DFT results

We ran DFT-PBEsol on CoNbRu5Ta (Immm, orthorhombic) (-1.5% uniaxial strain along [100]) and found that its calculated bandgap energy is 0.00 eV.

We ran DFT (LDA) on Hf4O16Si2SnTi (P-4m2, tetragonal) and found that its calculated bandgap energy is 3.76 eV.

We ran HSEsol on AlAs2Ga2Sb (P3m1, trigonal) (-3% uniaxial strain along [11-20]) (remark: doubtful: the step to a band edge, which was taken from another method's bands, may not hold here) and found that its calculated bandgap energy is 0.00 eV.

We ran HSE06@PBE on SiO2 (P6222) (+3% biaxial strain in the (10-10) plane, other dimensions held) and found that its calculated bandgap energy is 7.00 eV. Experimentally, unstrained SiO2 (phase not stated) has a band gap of 9.0 eV (indirect).

We ran DFT-PBE on BaHfO6SnSr (F-43m, cubic) and found that its calculated bandgap energy is 3.76 eV.

We ran AM05 on rutile O2Sn (P4_2/mnm, tetragonal) and found that its calculated bandgap energy is 0.92 eV. Experimentally, it has a band gap of 3.7 eV (n-type).

When O6PbSnSr2 (P4/mmm, tetragonal) (at 4 GPa) is calculated with DFT-PBE, the calculated bandgap energy is 0.00 eV.

We ran DFT-PBEsol on MoN2Ru (Cmc2_1, orthorhombic) (-1% biaxial strain in the (001) plane) and found that its calculated bandgap energy is 0.00 eV.

We ran HSE06@PBE on BaCaW2O8 (I-4) (-1.5% biaxial strain in the (001) plane) and found that its calculated bandgap energy is 6.10 eV.

We ran WC on AuCoSb4 (C2/m, monoclinic) and found that its calculated bandgap energy is 0.00 eV.

When PbSe2Zn (P3m1, trigonal) is calculated with HSE06@PBE, the calculated bandgap energy is 1.08 eV.

We ran HSE06@PBE on ordered Ba0.5Sr0.5HfO3 (P4/mmm, tetragonal) and found that its calculated bandgap energy is 5.37 eV.

When beta-N4Si3 (started as P63) is calculated with PBE0@PBE, the calculated bandgap energy is 6.49 eV. When N4Si3 (amorphous) is measured, the band gap is 5.0 eV (stoichiometric).

When InLa2O6Sc (P2_1/c, monoclinic) is calculated with r2SCANh, the calculated bandgap energy is 5.85 eV.

We ran GW (G0W0 from PBE) on ordered Hf0.5Zr0.5O2 (Cmmm, orthorhombic) and found that its calculated bandgap energy is 5.38 eV.

When Cd2PbTe3 (P3m1, trigonal) (on the lattice of HgCd2Te3) is calculated with DFT-HSE06, the calculated bandgap energy is 1.35 eV.

When a freestanding sheet of MoS5SeW2 (+1% uniaxial strain along a shortest lattice vector, other dimensions held) is calculated with HSE06@PBE, the calculated bandgap energy is 2.22 eV.

When a sheet of Al2SeS (-2% biaxial strain in its plane) is calculated with DFT-PBEsol, the calculated bandgap energy is 2.03 eV.

When CuPt-ordered GaP0.5As0.5 (+0.75% biaxial strain in the (11-20) plane) is calculated with DFT-PBE, the calculated bandgap energy is 0.54 eV. As measured, unstrained GaP0.5As0.5 (alloy, F-43m) has a band gap of 2.0 eV (300 K).

When ScYO3 (R32) is calculated with DFT-HSE06, the calculated bandgap energy is 6.13 eV. In the lab, ScYO3 (amorphous) shows a band gap of 6.0 eV (film).

When CdS (P6_3mc, hexagonal) (+1.5% uniaxial strain along [0001]) is calculated with HSE06@PBE, the calculated bandgap energy is 2.03 eV. In the lab, unstrained CdS (phase not stated) shows a band gap of 2.4 eV (bulk macrocrystals).

When ScGe2SbSe5 (P3m1) is calculated with GW (G0W0 from PBEsol), the calculated bandgap energy is 0.88 eV.

When BrCu2P (P-6m2, hexagonal) is calculated with HSE03, the calculated bandgap energy is 0.00 eV.

When rutile TiO2 (P42/mnm) (-0.75% biaxial strain in the (001) plane) is calculated with GW (G0W0 from PBE), the calculated bandgap energy is 3.15 eV. In experiments on unstrained TiO2 (rutile, P42/mnm), the band gap is 3.03 eV (bulk).